First-principles data

With MACE-MPA-0+D3(BJ) (machine-learned potential), we obtain for orthorhombic ZnSb (space group Pbca) (uniaxially strained by -1% along [100]) a volume per atom of 24.2 A^3/atom. Experimentally, unstrained ZnSb (Pbca) has a volume of 24.41 Å³/atom (diffraction). Calculations on K2NiF4-type Sr₂ZrO₄ (+0.8% equibiaxial strain in (001)) with r²SCAN yield a volume per atom of 15.7 A^3/atom.